DFT results

Q: What does HSE06 hybrid DFT give for LiCuAs2 (Pna21, orthorhombic)?
A: The computed energy gap is 0.83 eV.

Q: What does r²SCAN+rVV10 give for the (201) surface of InGa3S4 (Pnma, orthorhombic)?
A: The specific surface energy is 0.62 J/m^2.

Task: estimate the strained cells' levels (r²SCAN, without spin-orbit coupling) result for alpha-magnesium hydride (P42/mnm, tetragonal) (temperature: 300, bands: hse06, carriers: electrons, doping: 19).
Answer: CBM deformation potential E_def 2.2 eV

Task: estimate the r²SCAN+rVV10 result for the (107) surface of Cs2Au (I4/mmm).
Answer: specific surface energy 0.17 J/m^2

Task: estimate the DFT (PBEsol) result for Ba3La2Ge2Se4 (R-3m).
Answer: net spin moment 0.00 μB per atom

Q: What does r²SCAN+U give for Cu2MgTiO4 (C2/m, monoclinic)?
A: The enthalpy of formation is -2.23 eV atom⁻¹.

Task: estimate the Boltzmann equation in r²SCAN+U result for LiMoO2 (R-3m, rhombohedral) (temperature: 300) (remark: without scattering by spins).
Answer: κl,avg (300 K, phonon BTE, r2SCAN+U) 6.77 W/mK, smallest eigenvalue of the κ_lat tensor (r2SCAN+U, T = 300 K) 4.34 W/mK and r2SCAN+U anisotropy ratio (max/min) of the lattice thermal conductivity at 300 K 1.8

Task: estimate the spin-polarised G₀W₀@r²SCAN (with r²SCAN+U's spin-orbit coupling added) result for ilmenite-type NiMnO3 (start: r²SCAN).
Answer: spin–orbit-corrected G₀W₀(r²SCAN) bandgap 2.41 eV, CBM spin splitting (G0W0+SOC, r²SCAN starting point) 0.11 eV and energy of the lowest unoccupied d level above the conduction band minimum (G0W0 on r2SCAN, with SOC) 0.00 eV

Task: estimate the r2SCAN meta-GGA result for the (102) surface of stannite Ag2ZnSiSe4.
Answer: specific surface energy 0.35 J/m^2

Task: estimate the r²SCAN+rVV10 result for AgCuMgGeTe4 (I-4).
Answer: crystal density 5.46 g cm⁻³, E_hull (compound itself excluded from the hull) 25 meV/atom and atomization energy per atom 3.20 eV atom⁻¹

Task: estimate the r2SCAN meta-GGA result for ZrV2O7 (C2/c).
Answer: crystal density 2.50 g cm⁻³, E_hull (compound itself excluded from the hull) 23 meV/atom and atomization energy per atom 6.36 eV atom⁻¹
In experiments on ZrV2O7 (cubic, Pa-3), the density is 3.0223 g/cm³ (ceramic, 300 K, XRD Rietveld refinement).

Task: estimate the DFT (PBEsol) result for HgIn (Pm-3m, cubic) (wavelength: 633, thickness: 10).
Answer: spectrally averaged (400–700 nm) volume-normalised absorption of a small nanosphere in water 6.7 μm² per μm³, spectrally averaged (700–1350 nm) volume-normalised absorption of a small nanosphere in water 2.0 μm² per μm³ and avg. imaginary dielectric constant from band-to-band transitions (800–2500 nm) 14.2

Q: What does r2SCAN meta-GGA give for pyrochlore La2Hf2O7 (Fd-3m)?
A: The mean atomic volume is 14.2 Å3/atom.

Task: estimate the r²SCAN+rVV10 result for NaC4 (P-1).
Answer: mean atomic volume 14.8 Å3/atom

Task: estimate the HSE06 hybrid DFT result for Bi6O6TeBr4 (Amm2, orthorhombic).
Answer: enthalpy of formation -1.00 eV atom⁻¹

Q: What does r²SCAN+U give for Pt2VO6 (C2/m)?
A: The G is 67 GPa and the E-modulus is 181 GPa.

Task: estimate the r2SCAN meta-GGA result for Ac2Be2O5 (C2/c).
Answer: G 78 GPa and E-modulus 199 GPa

Task: estimate the r2SCAN meta-GGA result for CmMnCo2Sn2 (P-3m1, trigonal).
Answer: enthalpy of formation -0.26 eV atom⁻¹

Q: What does HSE06 hybrid DFT give for BiVO4 (Pbcn) (temperature: 300)?
A: The lattice contribution to the thermal conductivity at 300 K, maximum over all directions (Boltzmann transport, HSE06) is 1.57 W/mK, the mean lattice contribution to the thermal conductivity at 300 K with all elements monoisotopic (Boltzmann equation, HSE06) is 1.20 W/mK, the four-phonon scattering rate normalized to the total rate for heat-carrying phonons at 300 K (BTE at the HSE06 level) is 24.0 %, the Λ50 at 300 K (phonon BTE, HSE06) is 0.8 nm, the aa component of the lattice thermal conductivity tensor at 300 K (phonon Boltzmann equation, DFT-HSE06) is 1.57 W/mK and the b-axis lattice thermal conductivity at 300 K (HSE06, phonon BTE) is 1.36 W/mK.
Experimentally, BiVO4 (C2/c) has a thermal conductivity of 1.74 W/(m K) (polycrystal, 96% dense, 295 K, laser flash diffusivity with DSC heat capacity).

Task: estimate the r²SCAN+rVV10 result for KAl3SnP4 (P3m1, trigonal).
Answer: crystal density 2.91 g cm⁻³, E_hull (compound itself excluded from the hull) 37 meV/atom and atomization energy per atom 3.92 eV atom⁻¹

Q: What does r2SCAN meta-GGA give for SrHfZr2N4 (R3m, rhombohedral)?
A: The mean atomic volume is 13.1 Å3/atom.

Task: estimate the r2SCAN meta-GGA result for BaSrHgGe (F-43m, cubic).
Answer: average sound velocity vm 2.06 km/s, max. P-wave velocity VP over all directions 3.21 km/s, minimum sound velocity over all directions 1.81 km/s, polycrystalline acoustic impedance 20.2 MRayl and Cahill minimum thermal conductivity κ_min at 300 K 0.37 W/mK

Task: estimate the r2SCAN meta-GGA result for Nb2AsSe2 (P63/mmc, hexagonal).
Answer: crystal density 6.78 g cm⁻³, E_hull (compound itself excluded from the hull) 7 meV/atom and DOS at the Fermi level 0.56 per eV per atom

Q: What does r2SCAN meta-GGA give for MgTi3O (P4/mmm, tetragonal)?
A: The G is 54 GPa and the E-modulus is 140 GPa.

Task: estimate the r2SCAN meta-GGA result for CaP (Fm-3m).
Answer: computed energy gap 0.00 eV

Q: What does r²SCAN, from the optical spectrum give for In2Sb4Te (R-3m, rhombohedral)?
A: The Drude plasma frequency is 2.91 eV.

Q: What does r2SCAN meta-GGA give for Mg2TaAlB8 (P6/mmm, hexagonal)?
A: The net spin moment is 0.00 μB per atom.

Task: estimate the r2SCAN meta-GGA result for Ga2Al3Ge10P5 (Pmm2, orthorhombic).
Answer: bulk modulus B 79 GPa

Q: What does r2SCAN meta-GGA give for TlNi8F24 (Pm-3, cubic) (wavelength: 555, thickness: 200)?
A: The minimum plasma energy over polarizations is 2.13 eV, the ωp,mid/ωp,max (principal values) is 1, the width of the transparency window above the lowest plasmon is 0.00 eV, the spectral reflectance at 555 nm is 3 %, the −ε1/ε2 at 555 nm is 0.00 and the L* value is 31.

Q: What does Boltzmann equation in r²SCAN give for zinc-blende beryllium telluride (temperature: 300)?
A: The average lattice thermal conductivity at 300 K (r2SCAN) is 77.3 W/mK, the 300 K lattice thermal conductivity (LTC) in the lowest-κ direction from r2SCAN Boltzmann transport calculations is 77.35 W/mK, the κL anisotropy (max/min) at 300 K from the r²SCAN phonon BTE is 1.00, the average relative linewidth ⟨Γ/ω⟩ at 300 K from the r2SCAN phonon Boltzmann equation is 0.23 % and the wave-like tunneling fraction of the lattice thermal conductivity at 300 K from the Boltzmann transport equation with r2SCAN is 0.23 %.

Q: What does r2SCAN meta-GGA give for ZnGa2P2S (Cmc21, orthorhombic)?
A: The G is 48 GPa and the E-modulus is 121 GPa.

Q: What does r2SCAN meta-GGA give for Co3PtSi4 (R3, rhombohedral)?
A: The enthalpy of formation is -0.39 eV atom⁻¹.